Computed values

In12C2P3N [P1]
functional: r²SCAN
mean bond length at the P site for 6-fold coordination: 2.692 Å

lutetium pyrogermanate(110) surface [C2/m, no. 12], film thickness 5.4 Å
functional: r2SCAN+D3(BJ)
calculated direct band gap: 3.958 eV

K2CdSnS4(100) surface [C2, no. 5], film thickness 10.6 Å
functional: HSE
electron affinity (EA): 3.44 eV

Mg3HgTeSe3 [R3m, no. 160]
functional: PBEsol+D3
calculated bandgap energy: 1.19 eV

In3PAs2(100) surface [Imm2, no. 44], film thickness 4.3 Å
functional: vdW-DF-C09
calculated direct band gap: 1.794 eV
expt.: bulk In3PAs2 (alloy, F-43m): band gap 0.7 eV (0 K, transmission edge and photoluminescence)

Heusler FeCo2Ga(110) surface, film thickness 6.0 Å
functional: GGA-PBEsol
magnetization M: 1.24 Bohr magnetons per atom

WRh3(100) surface [Pmmn, no. 59], film thickness 10.8 Å
functional: HSE
calculated bandgap energy: 0.00 eV

CsLiSeO4(110) surface [F-43m, no. 216], film thickness 8.6 Å
functional: r²SCAN
surface energy: 0.34 J/m²

YScCu(101) surface [P4/nmm, no. 129], film thickness 11.1 Å
functional: LDA
calculated bandgap energy: 0.00 eV

lanthanum vanadite [R-3c, no. 167], neutral vanadium-site vacancy, 30-atom supercell
functional: HSE
remark: not the ground state
total magnetic moment per cell: 7 Bohr magnetons
largest single-site spin moment (m_max): 1.558 Bohr magnetons

lead iron tantalate [Amm2, no. 38]
functional: PBEsol+DMFT
remark: not the ground state
maximum dynamically screened moment of a d shell in the paramagnetic state: 4.676 Bohr magnetons
largest equal-time local magnetic moment of any d shell: 4.706 Bohr magnetons

Hf3ZrN3(11-20) surface [R3m, no. 160], film thickness 4.8 Å
functional: GGA-PBEsol
surface energy: 2.60 J/m²